compound; space group; system; functional; remark; result; lab value
MgPb3S4(11-20); R-3m; 8.1 Å slab; r2SCAN+rVV10+SOC; doubtful: it includes the strain energy of another functional's geometry; surface energy 0.41 J/m²; -
CuFe4Rh5(101); P4/mmm; 11.7 Å slab; PET-OMat-S (machine-learned potential); -; surface energy 2.25 J/m²; -
Ti3VO8; Immm; -; DFT-PBEsol; -; magnetic moment 0.08 μB per atom; -
Al2In3P5(100); C2/m; 16.2 Å slab; DFT-r2SCAN; -; surface energy 0.77 J/m²; -
Al2AsIn2Sb3; C2; -; TASK; -; "calculated widest gap near the Fermi level 1.159 eV; calculated gap between filled and empty levels 1.159 eV"; -
zinc-blende manganese monoselenide; F-43m; -; DFT-r2SCAN; -; volume 26.0 Å³ per atom; volume 24.64 Å³/atom (diffraction)
Mo2SSe2Te; -; atomically thin sheet; DFT-HSE06; doubtful; electron affinity 3.47 eV; -
NbO4V(001); I41/a; 5.1 Å slab; DFT-HSE06; doubtful: it includes the strain energy of another functional's geometry; surface energy 0.49 J/m²; -
RbNaZnS2; C2/c; -; DFT-PBEsol; -; volume 25.0 Å³ per atom; -
Al2MnO8W; Cmmm; substitutional cadmium impurity at the aluminum site (Cd_Al), 1-in-4 replacement; r2SCAN+rVV10; -; "net spin moment of the cell 5 μB; largest spin moment on one atom 2.564 μB"; -
Ti3Co5Al2; P4/mmm; (101) surface, 11.4 Å film; BEEF-vdW; -; magnetic moment 0.22 μB per atom; -
Ga2NP; Cm; substitutional cadmium impurity at the gallium site (Cd_Ga) (site 1 of 6), 1-in-12 replacement; DFT-HSE06; -; substitution energy 1.66 eV; -
alpha-dilithium oxide; -; substitutional tin impurity at the lithium site (Sn_Li), dopant: Sn, 3.12%; DFT-PBEsol; -; "calculated widest gap near the Fermi level 1.895 eV; calculated gap between filled and empty levels 0.000 eV"; undoped Li2O (Fm-3m): band gap 8.0 eV
Ge2Ru3V2(11-20); R3m; 6.2 Å slab; HISS; doubtful: it includes the strain energy of another functional's geometry; surface energy 2.59 J/m²; -
AuCu3Pd2Pt2; Fmmm; -; DFT-PBEsol; -; density of states within about 0.4 eV of the Fermi level 0.862 states/eV per atom; -
Bi2La7N2Sb; I4/mmm; substitutional iron impurity at the bismuth site (Fe_Bi), 1-in-4 replacement; PET-OMat-S (machine-learned potential); -; substitution energy 3.98 eV; -
S2Se6Sn3Ta; P3m1; neutral tantalum vacancy (V_Ta), 48 atoms/cell; TM; -; density of states within about 0.4 eV of the Fermi level 0.222 states/eV per atom; -
AlMgZr2; P4/mmm; neutral aluminum vacancy (V_Al), vs. pure elements, 36 atoms/cell; DFT (LDA); doubtful: it includes the strain energy of another functional's geometry; formation energy 3.34 eV; -
GePdY2(110); P21/m; 10.0 Å slab; DFT-PBEsol; -; density of states within about 0.2 eV of the Fermi level 0.873 states/eV per atom; -
AgLaSSrTe2(010); Cmcm; 7.2 Å slab; DFT-r2SCAN; -; surface energy 0.48 J/m²; -
As2Sc6Se3Si; C2/m; neutral selenium vacancy (V_Se) (site 2 of 2), vs. pure elements, 36 atoms/cell; BEEF-vdW; doubtful: it includes the strain energy of another functional's geometry; formation energy 3.88 eV; -
AuBaSbSe3; P21/m; -; DFT-PBEsol; -; formation energy -0.78 eV per atom; -
AgSn2InTe4; P2/m; neutral Ag interstitial, 32-atom cell; DFT-HSE06; -; density of states within about 0.4 eV of the Fermi level 0.305 states/eV per atom; -
BiTi6Zn; Pm-3; substitutional antimony impurity at the bismuth site (Sb_Bi), 1-in-4 replacement; PET-OMAD-S (machine-learned potential); -; substitution energy -1.00 eV; -
Nb2Ta6Ti(0001); P-3m1; 17.0 Å slab; r2SCAN+SOC; -; calculated band gap 0.00 eV; -
Fe15Pd; Pm-3m; -; DFT (LDA); -; "density of states within about 0.4 eV of the Fermi level 1.084 states/eV per atom; spin polarisation near the Fermi level 11.11 %; largest spin moment on one atom 2.187 μB"; -
CoFeGa(100); I4mm; 5.7 Å slab; BEEF-vdW; doubtful: it includes the strain energy of another functional's geometry; surface energy 1.82 J/m²; -
mercuric cyanamide; P21/c; substitutional germanium impurity at the nitrogen site (Ge_N) (3-fold site), 1-in-16 replacement; rMS-RPBEl; -; "calculated widest gap near the Fermi level 1.611 eV; calculated gap between filled and empty levels 0.000 eV"; -
BaPtZn; P63/mmc; substitutional aluminum impurity at the zinc site (Al_Zn), dopant: Al, 25%; sX-LDA; -; density of states within about 0.4 eV of the Fermi level 0.440 states/eV per atom; -
FeRh2Al8; Immm; (001) surface, 10.7 Å film; DFT-PBEsol; not the ground state; magnetic moment 0.06 μB per atom; -
BiPbRu; Fdd2; -; HISS; -; calculated band gap 0.00 eV; -
Fe4Mn3(110); C2/m; 11.4 Å slab; DFT-HSE06; -; "density of states within about 0.2 eV of the Fermi level 0.386 states/eV per atom; spin polarisation near the Fermi level -36.95 %; largest spin moment on one atom 3.731 μB"; -